r2SCAN predicts that Ca2Sb2O7 (space group C2/m) has a volume of 16 A^3/atom. In experiments on Ca2Sb2O7 (Fd-3m), the volume is 12.27 Å³/atom (diffraction). r2SCAN gives AuInGa2 (space group P4/mmm) (lattice fixed to that of AuInSn2) a mean nearest-neighbour (NN) spacing of 2.999 angstrom and an average distance from the Ga site to its 13 nearest neighbors of 3.270 angstrom. HISS gives ScLa2Y (space group I-4m2) a calculated electronic band gap of 0.0 eV. r2SCAN gives Y2Fe2CSi2 (space group C2/m) (at 3 GPa) a longest center-to-vertex distance in the Y coordination polyhedron of 2.548 angstrom and a dilatation ΔV/V of -2.155 %. PET-OMat-S (machine-learned potential) predicts that LaGd2In3 (space group P4/mmm) (remark: doubtful: it relaxed to a cell whose proportions differ from the given one's by over 8%) has a wavenumber of the lowest-lying optical phonon at the Brillouin zone centre (negative if imaginary) of 54.15 cm⁻¹. rVV10 gives Ga4TeSeS2 (space group Cm) (+1% biaxial strain in the (100) plane) a wavenumber of the lowest-lying optical phonon at the Brillouin zone centre (negative if imaginary) of 55.52 cm⁻¹. HSE03 gives antiperovskite Mn4N (space group Pm-3m) a calculated electronic band gap of 0.0 eV. HSE06 predicts that CuCd2AlS4 (space group I-4) (lattice fixed to that of CuHg2AlS4) (remark: without LO-TO splitting) has an ω_max(Γ) of 432 cm⁻¹. MACE-MPA-0 (machine-learned potential) predicts that AgGeP2 (space group I-42d) has a volume of 21 A^3/atom. SevenNet-0+D3(BJ) (machine-learned potential) predicts that ordered Hg0.25Zn0.75Se0.5Te0.5 (space group P3m1) (uniaxial strain ∥ [11-20]: -1.5%) (remark: without LO-TO splitting) has an ω_max(Γ) of 205 cm⁻¹. r2SCAN predicts that Mo4Ni3 (space group P6/mmm) has a ρ of 10.01 g cm⁻³, a mean nearest-neighbour (NN) spacing of 2.449 angstrom, a unit-cell parameter a of 4.732 angstrom, a lattice parameter c of 4.790 angstrom and an average Mo-site bond length (first coordination sphere) of 2.797 angstrom. PBEsol+DMFT gives MnNiPdS6 (space group P312) (remark: not the ground state) a maximum dynamically screened moment of a d shell in the paramagnetic state of 3.154 Bohr magnetons and a maximum instantaneous local moment of a d shell of 3.396 Bohr magnetons. SCAN+rVV10 predicts that ordered Al0.75Ga0.25O (space group P1) (uniaxial strain ∥ [001]: -1.2%) has an E_strained − E_unstrained of 0.984 meV per atom and a uniaxial stress σ (positive in tension) of -1.653 GPa. HSE06 gives W2CSi (space group Imm2) an enthalpy of formation of 0.3 eV per atom. WC predicts that MgZnGeS4 (space group I-4) has an enthalpy of formation of -0.9 eV per atom. WC gives LiSc2TaO6 (space group R3) a wavenumber of the lowest-lying optical phonon at the Brillouin zone centre (negative if imaginary) of 164.2 cm⁻¹. PBEsol gives Lu2Sn2O7 (space group C2/m) (remark: without LO-TO splitting) an ω_max(Γ) of 881 cm⁻¹. PBEsol+DMFT gives AgMnInSe3 (space group P1) a calculated electronic band gap of 0.7 eV. MS-PBEl gives HfPt2Ge3 (space group Pm) (remark: doubtful: it includes the strain energy of another functional's geometry) an enthalpy of formation of -0.4 eV per atom. r²SCAN+rVV10 predicts that CdGe3I8 (space group R-3m) has a conduction-band effective mass of 0.34 m₀. HISS+SOC predicts that Ba2AuAs (space group Fm-3m) (lattice fixed to that of Ba2AuSb) (remark: without LO-TO splitting) has an ω_max(Γ) of 80 cm⁻¹. HSE06 gives In4PN2Sb (space group Pm) a density of states within about 0.4 eV of the Fermi energy of 0.107 states/eV per atom, a maximum zone-centre phonon frequency ω_max of the modelled cell of 508.4 cm⁻¹ and a mixing enthalpy with respect to Pmm2 In4N3Sb and Pmm2 In4P3Sb of 32.50 meV per atom. HSE06 gives ordered Si0.5Sn0.5 (space group P63mc) (under biaxial strain of +2% in the (0001) plane) a strain along the (0001) plane normal of -0.774 %. PBEsol gives Cs2CaCdBi2 (space group P-4m2) (remark: doubtful: the gap is so narrow that the bands may be inverted) a hole effective mass mh* harmonically averaged over directions of 0.477 m₀.